DFT results

When BaRhGeSi2 in I4mm is calculated with DFT-r2SCAN, the phonon-limited resistivity at 300 K is 38 μΩ cm.
When cubic PdFe3C in Pm-3m is calculated with DFT-PBEsol, the lowest optical phonon at the zone centre (negative if imaginary) is 126.4 cm⁻¹.
We ran PET-OMAD-S (machine-learned potential) on orthorhombic TaMg2N3 in Cmc21 and found that its shear modulus (Hill average) is 49.25 GPa, its Young's modulus (Hill average) is 130.6 GPa, its Poisson's ratio (Hill average) is 0.325, its longitudinal speed of sound in a polycrystal is 5.774 km/s, its transverse speed of sound in a polycrystal is 2.938 km/s and its elastic Debye temperature is 415.1 K.
When rhombohedral cadmium cyanamide in R-3m is calculated with DFT-PBEsol, the lowest optical phonon at the zone centre (negative if imaginary) is 190.3 cm⁻¹.
We ran DFT-r2SCAN on orthorhombic TaGeSi in Fdd2 and found that its computed band gap is 0.0 eV. Measurements on TaGeSi (phase not stated) find a band gap of 0 eV (metallic, no gap).
We ran r²SCAN+D3(BJ)-ATM on monoclinic Ac4AsPH4Br2 in C2/m (remark: doubtful: it includes the strain energy of another functional's geometry) and found that its energy of mixing from Ac2PH2Br and Ac2AsH2Br in the P-3m1 structure is 1.300 meV/atom.
We ran MACE-MPA-0 (machine-learned potential) on In5N2P2As in Imm2 (remark: without LO-TO splitting) and found that its top optical phonon is 416 cm-1.
When hexagonal HgCaO2 in P63/mmc is calculated with r²SCAN+D3(BJ)-ATM, the energy of formation is -2.0 eV/atom.
When orthorhombic AlMn3V2 in Cmmm is calculated with r²SCAN+rVV10 (remark: doubtful: it includes the strain energy of another functional's geometry), the energy of formation is -0.3 eV/atom.
When monoclinic ordered K0.5Rb0.5AlTe2 in P2/m is calculated with DFT-r2SCAN, the mean distance from the Te site to its 2 nearest neighbours is 2.626 Å.
We ran DFT-PBEsol on rhombohedral HfGa2MgO6 in R3 (+2.4% uniaxial strain along [11-20], other dimensions held) and found that its energy relative to the unstrained cell is 5.787 meV/atom and its uniaxial stress, positive in tension is 7.210 GPa.
When trigonal bismuth sulfobromide in P3m1 is calculated with RPA@r²SCAN, the energy of formation is -0.7 eV/atom. Experiment gives BiSBr (Pnma) a formation enthalpy of -168.2 kJ/mol (powder, 298 K, decomposition pressure measurements).
When rhombohedral ordered Cd0.8Hg0.2S0.4Se0.6 in R3m is calculated with DFT-r2SCAN, the volume is 28 Å³/atom.
When rhombohedral Zn3PbSe3Te in R3m (on the lattice of CdZn3Se3Te) is calculated with DFT-r2SCAN, the computed smallest direct gap is 1.374 eV.
We ran WC on tetragonal NiBaGe in P4/nmm (on the lattice of CaNiGe) and found that its computed band gap is 0.0 eV.
When orthorhombic barium thiosilicate in Ama2 is calculated with DD-RSH-CAM, the computed smallest direct gap is 5.138 eV.
We ran DFT-r2SCAN on cubic GaPt4Ba in F-43m and found that its volume is 19 Å³/atom.
When tetragonal VTi3C2N2 in P4mm is calculated with SCAN, the volume is 10 Å³/atom.
We ran DFT (LDA) on rhombohedral ordered Mg2Si0.5Ge0.5 in R-3m and found that its energy of formation is -0.2 eV/atom.
We ran DFT-PBEsol on tetragonal Ca2SrNAs in P4/mmm and found that its volume is 22 Å³/atom.
When trigonal ZrWS2Se2 in P3m1 (+0.8% biaxial strain in the (0001) plane) is calculated with rVV10, the computed band gap is 0.0 eV.
When rhombohedral ordered K0.2Na0.8F in R-3m is calculated with PET-MAD-S 1.6 (machine-learned potential) (remark: without LO-TO splitting), the top optical phonon is 386 cm-1.
When cubic ordered Y3Sn0.5Ge0.5C in Fm-3m is calculated with DFT-PBEsol, the longitudinal speed of sound in a polycrystal is 5.620 km/s, the transverse speed of sound in a polycrystal is 3.447 km/s and the elastic Debye temperature is 403.5 K.
When rhombohedral ZnSnSe2 in R3m (at 4 GPa) is calculated with DFT (LDA), the volume is 23 Å³/atom.